Computed values

AlIn4PAs4 (#8), -3% isotropic strain within the (010) plane by HSE06@PBE -> calculated minimum direct band gap 0.896 eV
Ga6Al2NP7 (Pm), +1.6% biaxial strain in the (100) plane by rSCAN -> calculated minimum direct band gap 1.053 eV
CaZn2 (Imma), at 3 GPa by PBEsol -> density of states N(E) averaged over approximately E_F ± 0.2 eV 0.503 states/eV per atom, melting temperature T_m 1100 K; vs experimental value: CaZn2 (Imma) at ambient pressure: melting point = 977 K
Ti2SnMnO6 (#146) by PBEsol -> maximum site-projected spin moment 4.378 Bohr magnetons
BC8 germanium by LDA -> atomic volume 20.1 Å³ per atom; vs experimental value: Ge (Fd-3m): volume = 22.63 Å³/atom (298 K, diffraction)
Mn2KRbF8 (#12) by PBE+U -> atomic volume 15.5 Å³ per atom
ZrAl2SrO6 (#123) by WC -> electron effective mass m* 0.60 m₀
O2-LiCoO2 (P63mc), -2.25% biaxial strain in the (0001) plane by PBEsol -> E_strain 11.80 meV atom⁻¹, mean in-plane stress σ_∥ (positive = tensile) -10.33 GPa
ZnMnGe (#11) by PBE -> total magnetic moment per atom 0.00 μB/atom
In3As2Sb (Cm) by AM05 -> calculated band gap 0.00 eV
PtCo3Rh (#160), +1.6% biaxial strain parallel to (0001), zero out-of-plane strain by PBEsol -> average nearest-neighbor distance 2.506 Å, minimum distance from Co to its nearest neighbors 2.436 Å, longest center-to-vertex distance in the Co coordination polyhedron 2.654 Å
CoFe3B4 (#6) by SevenNet-l3i5 (machine-learned potential) -> incompressibility 247 GPa
WS2 (tungsten disulphide) (#194), +2% [11-20] uniaxial strain by r2SCAN+D3(BJ) -> lowest zone-center optical phonon frequency (negative if imaginary) 24.88 cm^-1
InS (P-6m2), +3% biaxial strain in the (0001) plane by PET-MAD-S 1.6+D3(BJ) (machine-learned potential) -> E_strain 14.09 meV atom⁻¹, mean in-plane stress σ_∥ (positive = tensile) 2.634 GPa
BP (P-6m2), -1% biaxial strain in the (0001) plane by LDA (remark: doubtful: the k-points may have missed a band edge, or a crossing of bands) -> harmonic mean of the directional hole effective masses 0.178 m₀
TiHf2C3 (#10) by SCAN -> density of states N(E) averaged over approximately E_F ± 0.4 eV 0.128 states/eV per atom